Calculated properties

* Co2Ag2Cu, (001) film, about 11 Å thick (on the ordered crystal's own axes): PBEsol+DMFT calculated band gap E_g 0.00 eV
* InAl4N2P3 [Cm]: HSE06 calculated band gap E_g 0.52 eV
* BiTeS(110) [C2/m, no. 12], t_film = 16.4 Å: HSE06 calculated band gap E_g 0.00 eV
* OsCrTlO₆ [P312, no. 149]: PBEsol+SOC calculated band gap E_g 0.00 eV
* CuSrAs, (112̄0) surface slab, thickness t ≈ 8 Å (ordered-cell indices): TM calculated band gap E_g 0.28 eV
* Al₃Pd(100) [Pnma, no. 62], t_film = 6.7 Å: PBEsol calculated band gap E_g 0.00 eV
* CuAg3N4C4O4 [P-1]: rev-vdW-DF2 calculated band gap E_g 1.95 eV
* Ba2SrCa [R3m], (11-20) surface, 4.2 Å film: rev-vdW-DF2 calculated band gap E_g 0.00 eV
* GaP [P4₂/mnm, no. 136]: HSE06 calculated band gap E_g 1.87 eV [lab value: GaP (F-43m): band gap = 2.26 eV (300 K)]
* ordered RbCl₀.₈I₀.₂ [C2/m, no. 12]: HSE12s calculated band gap E_g 4.95 eV
* CoCr₂(101) [I4/mmm, no. 139], t_film = 9.4 Å: HSE12 calculated band gap E_g 0.00 eV
* Ta₂TiHfGe₂ [I4mm, no. 107]: HSE06 calculated band gap E_g 0.00 eV
* BiTi [P2₁3, no. 198]: MS2 calculated band gap E_g 0.00 eV
* InGaSeTe [P63mc], sheet, 3 layers: HSE06+D3 calculated band gap E_g 1.40 eV
* TaNbNi2Pt2 [Pmm2]: PBEsol calculated band gap E_g 0.00 eV
* SrScAgSSe2 [Cmcm]: LDA calculated band gap E_g 0.93 eV